With PET-MAD-S 1.6 (machine-learned potential), we obtain for trigonal AuNi₂InSn₄ (space group P3̄m1) (biaxially strained by +0.5% in the (112̄0) plane) a volume of 20.8 Å³/atom. With HSE, we obtain for CaTiBr5 (space group C2/c) a calculated band gap of 2.77 eV. With PET-OMAD-S (machine-learned potential), we obtain for Mo2Ru5 (space group R-3m) an elastic constant C44 of 103.9 GPa, a Poisson's ratio (Hill average) of 0.310, a longitudinal speed of sound in a polycrystal of 6.266 km/s, a transverse speed of sound in a polycrystal of 3.289 km/s and an elastic Debye temperature of 455.1 K. Calculations on tetragonal MnRh₅Cu₂ (space group I4/mmm) with GGA-PBEsol (remark: without LO-TO splitting) yield a highest zone-center phonon of 266 cm-1. With r²SCAN, we obtain for hexagonal ordered Cs₀.₅Rb₀.₅LaO₂ (space group P6̄m2) (under uniaxial strain of -3% in the [11̄00] direction) a median energy of the optical transitions of 9.057 eV, an energy relative to the unstrained cell of 7.617 meV/atom and a uniaxial stress, positive in tension of -3.836 GPa. With r2SCAN+rVV10, we obtain for hexagonal Ni₃Au (space group P6₃/mmc) a formation energy of 0.13 eV/atom. With MACE-MPA-0 (machine-learned potential), we obtain for NbMoCo6 (space group P-6m2) a volume of 11.9 Å³/atom. With HSE, we obtain for orthorhombic MnGa₂BiO₈ (space group Cmmm) (remark: doubtful: it includes the strain energy of another functional's geometry) a formation energy of -1.26 eV/atom. With r²SCAN, we obtain for orthorhombic Sc₃HfN₄ (space group Cmmm) (under uniaxial strain of -1% in the [001] direction) a volume of 11.4 Å³/atom. With r²SCAN, we obtain for monoclinic HfNbCoGe₂ (space group C2/m) (biaxially strained by -1% in the (001) plane) a density of states within about 0.2 eV of the Fermi level of 0.438 states/eV per atom, an energy relative to the unstrained cell of 3.053 meV/atom and a mean in-plane stress, positive in tension of -3.147 GPa. Calculations on trigonal Co₃Al₂Si (space group P3̄m1) with MS1 (remark: doubtful: it includes the strain energy of another functional's geometry) yield a formation energy of -0.64 eV/atom. Calculations on α-N (space group Pa3̄) (P = 2 GPa) with HSE06+D3 yield a calculated band gap of 9.11 eV. Experimentally, N2 (Pa-3) has an optical gap of 8.5 eV (film, 6 K, VUV absorption). Calculations on monoclinic Ni₂Pd₅ (space group C2/m) with GGA-PBEsol yield a volume of 13.5 Å³/atom. Calculations on tetragonal Mg₂ScAl (space group I4/mmm) with PET-OMat-S (machine-learned potential) yield a volume of 21.0 Å³/atom. Calculations on monoclinic K₂NiPbO₄ (space group P2/m) (spins antiparallel between neighbouring (001) planes) with r²SCAN yield a largest spin moment on one atom of 1.677 μB and an energy relative to the ferromagnetic start of -0.32 meV per Ni atom. Calculations on cubic TiVFeCo (space group F4̄3m) (biaxially strained by -0.8% in the (001) plane) with GGA-PBEsol yield a magnetic moment of 0.42 μB/atom.